Benchmark for Ca2Ta2O6F (Fd-3m)

### Volume
| source | value | notes |
|---|---|---|
| r2SCAN+rVV10 | 12.41 Å³/atom | calculated |
| DFT-r2SCAN | 12.54 Å³/atom | calculated |
| DFT-PBEsol | 12.3 Å³/atom | calculated |
| expt. | 12.86 Å³/atom | diffraction |